Simulation summary

According to PBE+D3(BJ), SeO2 in Pmc2_1 has a lattice parameter along the a axis of 5.154 Å, a b-axis length of 4.551 Å, a cell parameter along the c axis of 7.529 Å, a calculated density of 4.174 g/cc and an average distance from each atom to its closest neighbor of 1.709 Å. Measurements on SeO2 (downeyite, P42/mbc) find a density of 4.161 g/cm³ (X-ray).

According to PBEsol, AgCu2Sn intermetallic in Pmm2 (-0.75% uniaxial strain along [001]) has a lattice parameter along the a axis of 4.427 Å, a b-axis length of 5.609 Å, a cell parameter along the c axis of 4.952 Å, a calculated density of 9.552 g/cc, an average distance from each atom to its closest neighbor of 2.718 Å and a minimum distance from Ag to its nearest neighbors of 2.694 Å.

At the PBE+U level, Cs3Cr2O2F7 in C2/c shows a lattice parameter along the a axis of 6.422 Å, a b-axis length of 11.11 Å, a cell parameter along the c axis of 15.33 Å and an angle β between the conventional lattice vectors a and c of 90.60 °.

According to PBEsol, GeSc2Se2Te2 in I-4m2 has a lattice parameter along the a axis of 5.598 Å, a cell parameter along the c axis of 11.43 Å, a calculated density of 5.336 g/cc, an average distance from each atom to its closest neighbor of 2.771 Å, a minimum distance from Sc to its nearest neighbors of 2.732 Å and a largest Sc–ligand distance in the first coordination shell of 2.821 Å.

According to PBE, TiNbMn4 intermetallic in P-3m1 has a lattice parameter along the a axis of 4.778 Å and a cell parameter along the c axis of 7.849 Å.

At the PBEsol level, LaPt2Si in R-3m (+1% uniaxial strain along [11-20]) shows a lattice parameter along the a axis of 4.193 Å, a cell parameter along the c axis of 15.61 Å, a calculated density of 11.60 g/cc, an average distance from each atom to its closest neighbor of 2.647 Å, a minimum distance from La to its nearest neighbors of 3.103 Å and a largest La–ligand distance in the first coordination shell of 3.563 Å.

At the PBE level, Nb5C2N3 in R-3m shows a lattice parameter along the a axis of 3.137 Å, a cell parameter along the c axis of 38.80 Å, a calculated density of 7.996 g/cc, an average distance from each atom to its closest neighbor of 2.205 Å, a minimum distance from C to its nearest neighbors of 2.185 Å and a largest C–ligand distance in the first coordination shell of 2.188 Å.

At the rev-vdW-DF2 level, Ge2VSbTe5 in P3m1 (-1.5% biaxial strain in the (0001) plane) shows a lattice parameter along the a axis of 4.098 Å, a cell parameter along the c axis of 16.89 Å, a calculated density of 6.462 g/cc, an average distance from each atom to its closest neighbor of 2.859 Å, a minimum distance from V to its nearest neighbors of 2.753 Å and a largest V–ligand distance in the first coordination shell of 2.839 Å.

According to PBE, t-HfO2 (-1% biaxial strain in the (001) plane) has a lattice parameter along the a axis of 3.567 Å, a cell parameter along the c axis of 5.264 Å, a calculated density of 10.44 g/cc, an average distance from each atom to its closest neighbor of 2.064 Å, a minimum distance from O to its nearest neighbors of 2.064 Å and a largest O–ligand distance in the first coordination shell of 2.064 Å. In experiments on unstrained HfO2 (phase not stated), the density is 10.108 g/cm³ (X-ray diffraction).

According to LDA, CrPdOSe in Pm (-0.8% uniaxial strain along [001]) has a lattice parameter along the a axis of 5.137 Å, a b-axis length of 3.054 Å, a cell parameter along the c axis of 7.076 Å, a calculated density of 7.778 g/cc, an average distance from each atom to its closest neighbor of 2.056 Å and a minimum distance from Pd to its nearest neighbors of 2.030 Å.

At the PBE level, molybdenum chromium oxide (MoCr3O8) in Cmmm (at 3 GPa) shows a lattice parameter along the a axis of 6.355 Å, a b-axis length of 6.458 Å, a cell parameter along the c axis of 5.906 Å, a calculated density of 5.206 g/cc, an average distance from each atom to its closest neighbor of 1.924 Å and a minimum distance from O to its nearest neighbors of 1.909 Å.

At the PBE level, barium scandium titanium oxide (BaSc2TiO6) in R32 (at 10 GPa) shows a lattice parameter along the a axis of 5.547 Å, a cell parameter along the c axis of 14.04 Å, a calculated density of 4.940 g/cc, an average distance from each atom to its closest neighbor of 1.970 Å, a minimum distance from Ti to its nearest neighbors of 1.834 Å and a largest Ti–ligand distance in the first coordination shell of 1.834 Å.

At the PBE+D3(BJ) level, Ga4Te2SeS in P3m1 (-0.8% uniaxial strain along [11-20]) shows a lattice parameter along the a axis of 3.896 Å, a cell parameter along the c axis of 32.24 Å, a calculated density of 5.078 g/cc, an average distance from each atom to its closest neighbor of 2.496 Å, a minimum distance from S to its nearest neighbors of 2.434 Å and a largest S–ligand distance in the first coordination shell of 2.444 Å.

At the PBE level, Ga2BAs3 in Imm2 (-2% biaxial strain in the (010) plane) shows a lattice parameter along the a axis of 3.744 Å, a b-axis length of 11.64 Å, a cell parameter along the c axis of 5.402 Å, a calculated density of 5.291 g/cc, an average distance from each atom to its closest neighbor of 2.216 Å and a minimum distance from As to its nearest neighbors of 2.088 Å.

At the rev-vdW-DF2 level, lutetium gold aluminum selenide (Lu2AuAlSe5) in P3m1 (at 1 GPa) shows a lattice parameter along the a axis of 3.942 Å, a cell parameter along the c axis of 15.54 Å, a calculated density of 7.694 g/cc, an average distance from each atom to its closest neighbor of 2.679 Å, a minimum distance from Se to its nearest neighbors of 2.602 Å and a largest Se–ligand distance in the first coordination shell of 2.969 Å.

According to PBEsol, Ga2Te5 in I4/m has a lattice parameter along the a axis of 7.857 Å, a cell parameter along the c axis of 6.810 Å, a calculated density of 6.142 g/cc and an average distance from each atom to its closest neighbor of 2.704 Å. In the lab, it shows a = 7.913, c = 6.848 Å (tetragonal) and a density of 5.85 g/cm³ (tetragonal).

At the PBEsol level, bismuth bromide (Bi7Br3) in C2/m (at 3 GPa) shows a lattice parameter along the a axis of 15.25 Å, a b-axis length of 5.781 Å, a cell parameter along the c axis of 7.161 Å, a calculated density of 9.614 g/cc and an average distance from each atom to its closest neighbor of 2.958 Å.

According to r2SCAN+D3(BJ), Mo4SSeTe6 in Pm (-0.5% uniaxial strain along [010]) has a lattice parameter along the a axis of 5.994 Å, a b-axis length of 3.439 Å, a cell parameter along the c axis of 13.75 Å, a calculated density of 7.383 g/cc, an average distance from each atom to its closest neighbor of 2.626 Å and a minimum distance from Mo to its nearest neighbors of 2.433 Å.

At the PBE level, δ-MoN in P63mc shows a lattice parameter along the a axis of 5.745 Å, a cell parameter along the c axis of 5.672 Å, a calculated density of 9.009 g/cc, an average distance from each atom to its closest neighbor of 2.150 Å, a minimum distance from N to its nearest neighbors of 2.136 Å and a largest N–ligand distance in the first coordination shell of 2.228 Å. Measurements on MoN (P63mc) find a = 5.725, c = 5.608 Å (hexagonal, N superlattice). Measurements on MoN (hexagonal) find a density of 9.2 g/cm³ (298 K).

At the PBE+U level, ZnCrNiO4 in Imma shows a lattice parameter along the a axis of 5.903 Å, a b-axis length of 5.937 Å and a cell parameter along the c axis of 8.475 Å.

According to PBE, Fe3PtPdNi intermetallic in Pmm2 has a lattice parameter along the a axis of 2.671 Å, a b-axis length of 3.695 Å, a cell parameter along the c axis of 7.972 Å, a calculated density of 11.14 g/cc and an average distance from each atom to its closest neighbor of 2.548 Å.

At the PBE level, cesium thallium bismuth bromide (Cs2TlBiBr6) in Fm-3m shows a lattice parameter along the a axis of 12.09 Å, a calculated density of 4.357 g/cc, an average distance from each atom to its closest neighbor of 3.186 Å, a minimum distance from Cs to its nearest neighbors of 4.276 Å and a largest Cs–ligand distance in the first coordination shell of 4.276 Å.

At the PBE level, CuBiSCl2 in Cmcm (-1% uniaxial strain along [010]) shows a lattice parameter along the a axis of 4.096 Å, a b-axis length of 13.00 Å, a cell parameter along the c axis of 8.472 Å, a calculated density of 5.527 g/cc, an average distance from each atom to its closest neighbor of 2.557 Å and a minimum distance from Bi to its nearest neighbors of 2.728 Å. As measured, CuBiSCl2 (orthorhombic Cmcm) has a = 3.978, b = 12.763, c = 8.604 Å (precession-assisted 3D electron diffraction, on the paper's own axes).

At the PBEsol level, a sheet of InSe shows a lattice parameter along the a axis of 3.991 Å, an average distance from each atom to its closest neighbor of 2.639 Å and a vertical height h between the lowest and highest atoms of 5.343 Å.

According to PBEsol, calcium silver oxide (CaAgO2) in Cmme has a lattice parameter along the a axis of 6.823 Å, a b-axis length of 9.044 Å, a cell parameter along the c axis of 3.393 Å, a calculated density of 5.709 g/cc and an average distance from each atom to its closest neighbor of 2.190 Å.

At the PBEsol level, ScInGeSiO7 in P1 shows a lattice parameter along the a axis of 4.832 Å, a b-axis length of 5.443 Å, a cell parameter along the c axis of 5.448 Å, a calculated density of 4.594 g/cc and an average distance from each atom to its closest neighbor of 1.759 Å.

At the r2SCAN level, T2-V5B2Si (+1% uniaxial strain along [110]) shows a lattice parameter along the a axis of 5.781 Å, a cell parameter along the c axis of 10.69 Å, a calculated density of 5.664 g/cc, an average distance from each atom to its closest neighbor of 2.180 Å, a minimum distance from V to its nearest neighbors of 2.227 Å and a largest V–ligand distance in the first coordination shell of 2.671 Å. Experimentally, unstrained V5B2Si (I4/mcm) has a = 5.81, c = 10.79 Å (diffraction).

According to PBE, Zn6SSe3Te2 in P3m1 (at 3 GPa) has a lattice parameter along the a axis of 4.058 Å, a cell parameter along the c axis of 19.89 Å, a calculated density of 5.365 g/cc, an average distance from each atom to its closest neighbor of 2.442 Å, a minimum distance from Te to its nearest neighbors of 2.563 Å and a largest Te–ligand distance in the first coordination shell of 2.620 Å.

At the LDA level, GeSi3O8 in C2 shows a lattice parameter along the a axis of 6.948 Å, a b-axis length of 6.938 Å, a cell parameter along the c axis of 6.823 Å, a calculated density of 2.877 g/cc, an average distance from each atom to its closest neighbor of 1.623 Å and an angle β between the conventional lattice vectors a and c of 90.22 °.

At the PBE level, In2PSb in P3m1 (+1.5% uniaxial strain along [0001]) shows a lattice parameter along the a axis of 4.426 Å, a cell parameter along the c axis of 7.438 Å, a calculated density of 5.030 g/cc, an average distance from each atom to its closest neighbor of 2.672 Å, a minimum distance from Sb to its nearest neighbors of 2.802 Å and a largest Sb–ligand distance in the first coordination shell of 2.898 Å.

At the PBE level, Hf2SnGeO8 in Immm (-0.8% biaxial strain in the (001) plane) shows a lattice parameter along the a axis of 6.262 Å, a b-axis length of 6.682 Å, a cell parameter along the c axis of 6.803 Å, a calculated density of 7.890 g/cc, an average distance from each atom to its closest neighbor of 1.984 Å and a minimum distance from Sn to its nearest neighbors of 2.022 Å.

At the PBE level, Pd3CoSe2Te2 in P3m1 shows a lattice parameter along the a axis of 3.977 Å, a cell parameter along the c axis of 11.33 Å, a calculated density of 8.466 g/cc, an average distance from each atom to its closest neighbor of 2.652 Å, a minimum distance from Se to its nearest neighbors of 2.542 Å and a largest Se–ligand distance in the first coordination shell of 2.797 Å.